[evGW@r2SCAN] Mo3WO12 in Cm: computed smallest direct gap = 3.685 eV
[DFT-PBEsol] Ag2Te3 in Immm: formation energy = 0.06 eV/atom
[DFT (LDA)] Cr2CdC (chromium cadmium carbide) in Cm, parallel spins (remark: doubtful): largest spin moment on one atom = 0.002 μB
[rVV10] C6H14Cl4CoAs2 in P2_1/c (remark: doubtful): mean electron effective mass = 6.05 m_e
[EAM (force field)] Ta2Mo8AlNi in P-1: shear modulus (Hill average) = 89.25 GPa, Young's modulus (Hill average) = 232.6 GPa, Poisson's ratio (Hill average) = 0.303, longitudinal speed of sound in a polycrystal = 5.448 km/s, transverse speed of sound in a polycrystal = 2.896 km/s, elastic Debye temperature = 383.9 K
[DFT-PBEsol] Cs5LiSbAs in R3m: volume = 41.8 Å³/atom
[DFT-PBEsol] Sc2MnCuIn4 intermetallic in Amm2: formation energy = -0.20 eV/atom
[v2-sregTM] barium metatantalate in C2/m: mean electron effective mass = 1.11 m_e
[r2SCAN-L] Pb2Sn3O8 (lead tin oxide) in C2/m (remark: doubtful): hole mass (harmonic mean over directions) = 1.202 m_e
[SevenNet-l3i5 (machine-learned potential)] MgCd3S2Se2 in R-3m: shear modulus (Hill average) = 27.56 GPa, Young's modulus (Hill average) = 72.87 GPa, elastic constant C11 = 106.0 GPa, elastic constant C12 = 50.01 GPa, elastic constant C13 = 48.31 GPa, elastic constant C33 = 109.3 GPa
[rev-vdW-DF2] Sn2As2Te5 in P-3m1, 29% unlike-species pairs, P-3m1 ordering: volume = 29.8 Å³/atom
[rev-vdW-DF2] Hf2Zr2SSe7 in P3m1, +3% (0001) biaxial strain: volume = 25.8 Å³/atom
[DFT-PBEsol] Sc2Ru3Co intermetallic in R-3m, ε = +2% along [0001], all other strain components zero: energy relative to the unstrained cell = 5.406 meV/atom, uniaxial stress, positive in tension = 5.834 GPa
[SCAN+rVV10] La2Ni4ZnGa3 intermetallic in P-4m2, +2.4% [110] uniaxial strain: density of states within about 0.2 eV of the Fermi level = 0.768 states/eV per atom
[DFT-HSE06] NaBaVF6 in P312, +1% biaxial strain in the (0001) plane, other dimensions held: net magnetic moment = 0.22 μB/atom
[DFT-PBEsol] Sc2FeZn4Ge2 (scandium iron zinc germanide) in I4/mmm, at the lattice parameters of Sc2FeAl4Ge2: transverse speed of sound in a polycrystal = 2.621 km/s, elastic Debye temperature = 340.9 K
[PET-MAD-S 1.6 (machine-learned potential)] Ga3Se2S in Immm: lowest optical phonon at the zone centre (negative if imaginary) = -79.08 cm⁻¹
[rev-vdW-DF2] NTe in P-6m2: volume = 15.2 Å³/atom
[DFT-HSE06] nickel niobate in P4_2/mnm: volume = 11.2 Å³/atom; vs experimental value: NiNb2O6 (Pbcn): volume = 11.09 Å³/atom (diffraction)
[DFT-r2SCAN] Ni2AgAl5 intermetallic in Imm2: density of states within about 0.2 eV of the Fermi level = 0.393 states/eV per atom
[LAK] Ti2CoNiSi2 (titanium cobalt nickel silicide) in R3m: computed band gap = 0.00 eV
[DFT-HSE06] TiAlO3 (titanium aluminum oxide) in Pnma: largest spin moment on one atom = 0.911 μB
[DFT-r2SCAN] Mn5Pt intermetallic in P-62m, at the lattice parameters of Mn5Ni: elastic constant C33 = 757.6 GPa, elastic constant C44 = 190.2 GPa, Poisson's ratio (Hill average) = 0.318, longitudinal speed of sound in a polycrystal = 7.329 km/s, transverse speed of sound in a polycrystal = 3.784 km/s, elastic Debye temperature = 578.8 K
[optB88-vdW] Ta3Mo5 intermetallic in Imm2, at p = 2 GPa: density of states within about 0.2 eV of the Fermi level = 0.489 states/eV per atom